Task: estimate the rVV10 result for a two-dimensional crystal of TaMo3Se8 in Cm (2-layer stack).
Answer: WF 5.48 eV

Task: estimate the SevenNet-0 (machine-learned potential) result for NbMo2 in Fmmm (remark: without LO-TO splitting).
Answer: highest-frequency Γ mode without LO–TO splitting 198 cm^-1

Q: What does DFT (LDA) give for a (001) film of PaC2 (about 9 Å thick, with Ge for the outermost C) (remark: doubtful)?
A: The density of states within about 0.2 eV of the Fermi energy is 0.572 states/eV per atom.

Task: estimate the GFN1-xTB (tight binding) result for a neutral Ge vacancy (site 7 of 7) in Ge7C in P3m1 (32-atom cell).
Answer: density of states within about 0.4 eV of the Fermi energy 0.250 states/eV per atom

Q: What does HSE06@PBE give for the (110) surface of zinc-blende GaAs in F-43m (12.1 Å film)?
A: The conduction band minimum below the vacuum level is 3.76 eV.
As measured, the (110) surface of GaAs (F-43m) has an electron affinity of 4.07 eV (single crystal, (110) face, photoelectric threshold minus gap).

Q: What does PBE+D3(BJ) give for a two-dimensional crystal of Hf4ZrS10 in C2/m (2-layer stack)?
A: The ⟨d_NN⟩ is 2.544 Å, the distance between the outermost atomic planes is 8.705 Å and the mean layer spacing is 5.782 Å.

Task: estimate the DFT-PBE result for a cadmium-for-aluminum substitution in In2AlGaO6 in R3 (substitution level 1/4).
Answer: cell parameter a 5.317 Å, unit-cell parameter c 14.10 Å, mean distance between the dopant and its 6 nearest neighbours 2.262 Å and volume change per atom 4.650 %

Q: What does DFT-PBE give for a two-dimensional crystal of FeNi3S4?
A: The density of states within about 0.4 eV of the Fermi energy is 0.878 states/eV per atom, the spin polarization near E_F is 27.27 % and the largest single-site spin moment (m_max) is 1.812 μB.

Q: What does DFT-PBEsol give for a tungsten-for-hafnium substitution (site 3 of 3) in Hf5C2N3 in C2/m (x_W = 20%)?
A: The cell parameter a is 10.55 Å, the cell parameter along the b axis is 3.193 Å, the unit-cell parameter c is 7.787 Å, the mean distance between the dopant and its 6 nearest neighbours is 2.240 Å and the volume change per atom is -3.155 %.

Task: estimate the DFT-PBE result for a thin film exposing the (001) face of CuNi3Sn2 (~13 Å thick ({001} of the parent tetragonal lattice)).
Answer: cell parameter a 3.609 Å, cell parameter along the b axis 3.879 Å, ⟨d_NN⟩ 2.545 Å and distance between the outermost atomic planes 10.52 Å

Q: What does HSEsol give for a neutral Mg vacancy (6-fold site) in Mg3Sb2 in C2/m (under -2% of biaxial strain in the (10-10) plane, 30-atom cell)?
A: The largest single-site spin moment (m_max) is 0.000 μB.

Q: What does DFT-PBE give for the (11-20) surface of W2MoN3 in P-6m2 (5.7 Å film)?
A: The density of states within about 0.2 eV of the Fermi energy is 0.385 states/eV per atom.

Q: What does HSEsol give for a two-dimensional crystal of AlGa3P2Br2 (remark: doubtful: it includes the strain energy of another functional's geometry)?
A: The mixing energy relative to isostructural Al2PBr and Ga2PBr sheets is 9.083 meV/atom.

Task: estimate the PBE+D3(BJ) result for a two-dimensional crystal of MoSTe in Cm (2-layer stack).
Answer: ⟨d_NN⟩ 2.501 Å, distance between the outermost atomic planes 10.40 Å and mean layer spacing 6.685 Å

Q: What does DFT-PBEsol give for a sulfur-for-antimony substitution (next to 6 Au and 3 Ca) in Ca3Au3PSb2 in P-6 (x_S = 8.33%)?
A: The density of states within about 0.4 eV of the Fermi energy is 0.151 states/eV per atom.

Q: What does DFT-PBEsol give for a neutral aluminum vacancy (site 1 of 2) in InGa3Al2P6 in R3 (24 atoms per supercell)?
A: The mean radial shift ⟨Δr⟩ of the defect's first neighbours (negative if inward) is -0.217 Å and the maximum atomic displacement in the host lattice is 0.246 Å.

Task: estimate the PBE+D3 result for a (11-20)-oriented Al4P3As surface in R3m (7.9 Å thick layer) (remark: doubtful: it includes the strain energy of another functional's geometry).
Answer: E_surf 1.02 J m⁻²

Q: What does HSE06@PBE give for Mg2Sn5GeO8 in Pm?
A: The calculated electronic band gap is 1.10 eV.

Q: What does DFT-r2SCAN give for a (1 0 0)-oriented rutile SnO2 surface (9.5 Å thick layer)?
A: The ionization energy is 8.46 eV.
Measurements on SnO2 (rutile, P42/mnm) find an ionisation energy of 8.5 eV.

Task: estimate the DFT-PBEsol result for a neutral arsenic antisite on the boron site (site 9 of 9) in B12P6As3BiSb2 in Pm (24-atom supercell, referenced to the pure elements) (remark: doubtful: the cell, or its vacuum, may be too small for this result).
Answer: E_f 2.88 eV

Q: What does DFT (LDA) give for a two-dimensional crystal of HfSn3Te2S6?
A: The density of states within about 0.4 eV of the Fermi energy is 0.175 states/eV per atom.

Task: estimate the DFT-PBE result for a neutral aluminum vacancy in In6Al in C2/m (35-atom supercell, Al-rich conditions).
Answer: E_f -0.19 eV

Q: What does DFT-HSE06 give for a (11-20)-oriented Al2PAs surface in R3m (9.9 Å thick layer)?
A: The ionization energy is 5.96 eV.

Q: What does DFT-PBE give for the (10-10) surface of wurtzite AlP in P63mc (16.8 Å film)?
A: The ionization energy is 5.68 eV.